Calculated properties

FrK3Br4 (Cmmm) by DFT-PBEsol -> mean electron mass 0.36 m_e
LiZn2GaPb (I-4m2) by PET-MAD-S 1.6 (machine-learned potential) -> volume 21.6 Å³/atom
SrYGa4 (I-4m2) by hybrid DFT (HSE06) -> calculated band gap 0.00 eV
HfN2Sr (P4/nmm) by CHGNet 0.3.0+D3(BJ) (machine-learned potential) -> volume 16.5 Å³/atom
AuPtRuV (Pmmm), +1.5% biaxial strain in the (100) plane by MACE-MPA-0 (machine-learned potential) (remark: without LO-TO splitting) -> top optical phonon 199 cm-1
Cr2MoNb2Ta (Cmmm), +2.4% biaxial strain in the (010) plane, other dimensions held by hybrid DFT (HSE06) -> calculated band gap 0.00 eV
Al2VZr (I4/mmm) by DFT (r2SCAN) -> resistivity times mean free path, ρλ (in the basal plane) 13.37 10⁻¹⁶ Ω m², resistivity times mean free path, ρλ (along c) 15.31 10⁻¹⁶ Ω m²
Ti3W (Immm) by HSEsol+SOC -> calculated band gap 0.00 eV
LiCd2InTe2Se2 (Fmm2) by DFT-PBEsol -> energy of formation -0.58 eV/atom
BaSI (Immm) by DFT-PBEsol -> transverse speed of sound in a polycrystal 1.288 km/s, elastic Debye temperature 128.5 K
AlAs2In3Sb2 (Cmm2) by hybrid DFT (HSE06) -> lattice constant a 8.775 Å, lattice constant b 8.821 Å, lattice constant c 6.227 Å, density 5.270 g/cm³, mean distance to the nearest neighbour 2.614 Å, mean distance from Sb to its 4 nearest neighbours 2.758 Å
AgAl3Ti2 (P3m1) by hybrid DFT (HSE06) -> bulk modulus 104 GPa
RbZnInBr6 (P312) by DFT-PBEsol -> static permittivity 8.0
KBe2BO3F2 (R32) by DFT (r2SCAN) -> lattice constant a 4.425 Å, lattice constant c 18.53 Å, density 2.439 g/cm³, mean distance to the nearest neighbour 1.589 Å, shortest distance from F to its first shell of neighbours 1.521 Å, longest distance from F to its first shell of neighbours 1.521 Å; vs expt.: a = 4.427, c = 18.744 Å (diffraction), density = 2.41 g/cm³ (single crystal)
Al3As2InP2 (Pmm2) by RS-DDH -> calculated band gap 2.03 eV
AlIr2Zn (P4/mmm) by BLYP -> volume 14.5 Å³/atom
Cd5SSe2Te2 (R3m) by DFT-PBEsol -> shear modulus (Hill average) 14.61 GPa, Young's modulus (Hill average) 39.78 GPa, elastic constant C11 71.23 GPa, elastic constant C12 37.51 GPa, elastic constant C13 33.64 GPa, elastic constant C33 77.48 GPa
NbP (R3m) by PBEsol+DMFT -> calculated band gap 0.00 eV; vs expt.: NbP (I41md): band gap = 0 eV (a metal, no gap)
Mo2Nb4Ta3 (P-3m1) by r²SCAN+SOC (remark: doubtful) -> density of states within about 0.2 eV of the Fermi level 1.013 states/eV per atom
Zr6In2N (Fm-3m) by DFT (LDA) -> calculated band gap 0.00 eV
Al3As2CuSe2 (P-4m2) by DFT (r2SCAN) -> volume 22.2 Å³/atom
Ru2ZnZr (P4/mmm) by hybrid DFT (HSE06) -> elastic constant C13 141.7 GPa, elastic constant C33 312.5 GPa, elastic constant C44 95.31 GPa, Poisson's ratio (Hill average) 0.308, longitudinal speed of sound in a polycrystal 5.618 km/s, transverse speed of sound in a polycrystal 2.960 km/s
GeKSb (R3m) by r²SCAN50 -> calculated band gap 2.61 eV
CuRu3V2 (P4/mmm) by DFT (r2SCAN) -> density of states within about 0.2 eV of the Fermi level 0.402 states/eV per atom, Drude plasma energy (mean over directions) 4.013 eV, Drude plasma energy (in the basal plane) 4.222 eV, Drude plasma energy (along c) 3.559 eV, resistivity times mean free path, ρλ (mean over directions) 16.54 10⁻¹⁶ Ω m², resistivity times mean free path, ρλ (in the basal plane) 14.56 10⁻¹⁶ Ω m²
AsHf4PSi2Te4 (I-42m) by rVV10 -> energy of formation -0.67 eV/atom
O3TiZn (Cmc2_1), +3% uniaxial strain along [010] by DFT (r2SCAN) -> energy relative to the unstrained cell 4.612 meV/atom, uniaxial stress, positive in tension 4.528 GPa
CaHfO6Sc2 (R-3) by r²SCAN+rVV10 -> energy of formation -3.71 eV/atom
Au2Bi2CsK3 (Pm) by DFT (r2SCAN) -> highest zone-centre vibration of the computed cell 149.6 cm⁻¹, energy of mixing from Cs2AuBi and K2AuBi in the Cmcm structure 9.453 meV/atom
BeHg3S4 (P-43m) by TM -> calculated band gap 0.51 eV
Fe2As2O7 (C2/m) by DFT-PBEsol -> longitudinal speed of sound in a polycrystal 6.168 km/s, transverse speed of sound in a polycrystal 2.710 km/s, elastic Debye temperature 398.7 K
Hf5Ni (P4/mmm) by MACE-MPA-0 (machine-learned potential) (remark: without LO-TO splitting) -> top optical phonon 129 cm-1
TiMo3S4Te4 (P3m1) by optB88-vdW -> density of states within about 0.4 eV of the Fermi level 0.373 states/eV per atom